Calculated properties

Within revPBE, hexagonal diamond Si [P6_3/mmc] (under biaxial strain of -0.75% in the (0001) plane) is found to have an average volume per atom of 20.4 Å3/atom. Measurements on unstrained Si (Fd-3m) find a volume of 20.02 Å³/atom (diffraction).
Sc3TlC [Pm-3m] was studied in SCAN, where its average volume per atom equals 18.5 Å3/atom.
Within LDA, AlTaO4 [Cmmm] (P = 9 GPa) is found to have an average volume per atom of 9.8 Å3/atom. Measurements on AlTaO4 (C2/m) at ambient pressure find a volume of 11.73 Å³/atom (diffraction).
Zn6S4SeTe [P3m1] was studied in PBEsol, where its average volume per atom equals 21.1 Å3/atom.
Within PBEsol, PbSnSe2 [R-3m] is found to have an average volume per atom of 27.2 Å3/atom.
KSrHfBiO6 [F-43m] (under biaxial strain of +0.75% in the (111) plane) was studied in PBE, where its average volume per atom equals 14.7 Å3/atom.
Ti3Cu2Ru [Pmmn] was studied in PW91, where its average volume per atom equals 14.7 Å3/atom.
RuPdNi2Ge4 [Pm] (under biaxial strain of -1.5% in the (001) plane) was studied in r2SCAN, where its average volume per atom equals 14.2 Å3/atom.
Within Tersoff (force field), Si6C [R3m] (-0.75% uniaxial strain parallel to [11-20]) is found to have an average volume per atom of 16.8 Å3/atom.
Within PBE, Ag3CuIn8 [C222] (-4.5% biaxial strain in the (001) plane) is found to have an average volume per atom of 21.3 Å3/atom.
Ca3AsSb [Pm-3m] was studied in AM05, where its average volume per atom equals 32.1 Å3/atom.
Within rSCAN, B1 AlAs is found to have an average volume per atom of 18.2 Å3/atom. In the lab, AlAs (F-43m) shows a volume of 22.67 Å³/atom (diffraction).